Computed values

r2SCAN run on NbS2H (No. 160), two-dimensional crystal, 1 layer finished: theoretical smallest direct gap = 3.181 eV
HSE06+D3(BJ) run on Sc2Sb2Se3Te3 (No. 8), two-dimensional crystal, 1 layer finished: theoretical smallest direct gap = 1.239 eV
HSE06 run on SrCu2Se2 (No. 164), (11-20) surface, 10.3 Å film finished: theoretical smallest direct gap = 1.797 eV
HSE06 run on Cd5SeTe4 (No. 44) finished: theoretical smallest direct gap = 1.359 eV; vs experiment: Cd5SeTe4 (alloy, F-43m): band gap 1.43 eV (photoluminescence)
HSE06 run on CsNaTe (No. 129), (100) surface, 5.2 Å film finished: theoretical smallest direct gap = 2.335 eV
HSE06 run on Mg3Hg2Se5 (No. 119), (100) surface, 8.5 Å film finished: theoretical smallest direct gap = 1.950 eV
HSE06 run on Ca3SiO4Br2 (No. 2), (110) surface, 8.8 Å film finished: theoretical smallest direct gap = 4.969 eV
N12-SX run on Mg2Nb2O7 (C2/m) finished: theoretical smallest direct gap = 5.426 eV
HISS run on CsBH4 (No. 216), (110) surface, 12.8 Å film finished: theoretical smallest direct gap = 6.770 eV
HSE06 run on CsRhSe2 (No. 164), (11-20) surface, 7.7 Å film finished: theoretical smallest direct gap = 1.343 eV
r2SCAN run on SrHN (No. 107) finished: theoretical smallest direct gap = 2.351 eV
HISS run on Pb2SeTe (No. 31) finished: theoretical smallest direct gap = 1.091 eV; vs experiment: PbSe0.5Te0.5 (alloy, Fm-3m): band gap 0.3 eV (300 K, optical gap)
WC run on Sr3P2 (No. 164), (10-10) surface, 17.6 Å film (remark: doubtful: the gap is so narrow that the bands may be crossed or inverted) finished: theoretical smallest direct gap = 0.017 eV
HSEsol run on Al3AsSb2 (No. 186) finished: theoretical smallest direct gap = 0.944 eV, orientationally averaged effective hole mass (harmonic average) = 0.244 m₀
HISS run on LiBaP (No. 187) finished: theoretical smallest direct gap = 1.600 eV
HSE06 run on K4CdBi2 (No. 166), (11-20) surface, 6.1 Å film finished: theoretical smallest direct gap = 0.992 eV